Calculated properties

GW (G0W0@HSE06) gives Mg2Pb4Se5Te in P3m1, #156 a theoretical VBM–CBM gap of 1.68 eV.

PBEsol+U gives NdSF in Cmme a total magnetic moment per atom of 0.00 μB/atom.

SCAN+rVV10 predicts that the barium lutetium oxide BaLu2O4 in Cmcm, #63 (remark: doubtful: it includes the strain energy of another functional's geometry) has a heat of formation of -3.64 eV atom⁻¹.

GGA-PBEsol predicts that CuAlSSe in I2_12_12_1, #24 has a lowest optical phonon frequency at Γ (imaginary shown as negative) of 62.77 1/cm, an average κL at 300 K of 6.037 W/m-K and an average κL at 300 K (isotopically pure) of 6.093 W/m-K.

MACE-MPA-0 (machine-learned potential) predicts that the palladium copper silicide PdCuSi2 in P4/mmm, #123 has a lowest optical phonon frequency at Γ (imaginary shown as negative) of -66.41 1/cm.

DFT-LDA gives the yttrium tantalum oxide YTaO4 in I-4m2, #119 (remark: without LO-TO splitting) an ω_max(Γ) of 722 1/cm. Experimentally, YTaO4 (C2/c) has a highest zone-centre phonon of 825 cm⁻¹ (powder, Raman at room temperature).

r²SCAN gives the cesium copper selenide CsCuSe in Cmcm, #63 (-1.2% axial strain in the [100] direction) a V/N of 36.5 A^3/atom.

GGA-PBEsol predicts that the Ca-Rh-Ga compound CaRhGa in P4/nmm, #129 has an elastic constant C33 of 75.91 GPa, an elastic constant C44 of 27.02 GPa, a polycrystalline Poisson's ratio ν (Hill average) of 0.252, an aggregate compressional wave velocity VP of 4.234 km/s, an isotropic aggregate VS of 2.438 km/s and a Debye characteristic temperature from elastic data of 294.1 K.

r²SCAN gives the Mn-Ru-Bi compound MnRu2Bi in Fm-3m, #225 (with the lattice vectors of MnRu2Sb) (remark: without LO-TO splitting) an ω_max(Γ) of 238 1/cm.

PET-OMat-S (machine-learned potential) predicts that NaSbSe3 in C2/m, #12 (remark: without LO-TO splitting) has an ω_max(Γ) of 258 1/cm.

r²SCAN gives the Ru-Rh compound RuRh in P-6m2, #187 a (ρλ)_ab of 4.697 10⁻¹⁶ Ω m² and a (ρλ)_c of 5.179 10⁻¹⁶ Ω m².

r²SCAN+SOC predicts that the Ni-Cu-In compound NiCuIn4 in P4/mmm, #123 (at p = 1.5 GPa) has a V/N of 19.7 A^3/atom.

HSE predicts that the ruthenium arsenide Ru3As2 in P-3m1, #164 has a heat of formation of -0.27 eV atom⁻¹.

GGA-PBEsol predicts that HgCdSSe in P6_3mc, #186 has a heat of formation of -0.39 eV atom⁻¹.

AM05 gives V3Ge2Sn in Imm2, #44 (remark: doubtful: it relaxed to a cell whose proportions differ from the given one's by over 8%) a total magnetic moment per atom of 0.18 μB/atom.

PET-OMAD-S (machine-learned potential) gives the aluminum platinum gallium silicide Al4Pt2GaSi in P-6m2, #187 (remark: without LO-TO splitting) an ω_max(Γ) of 399 1/cm.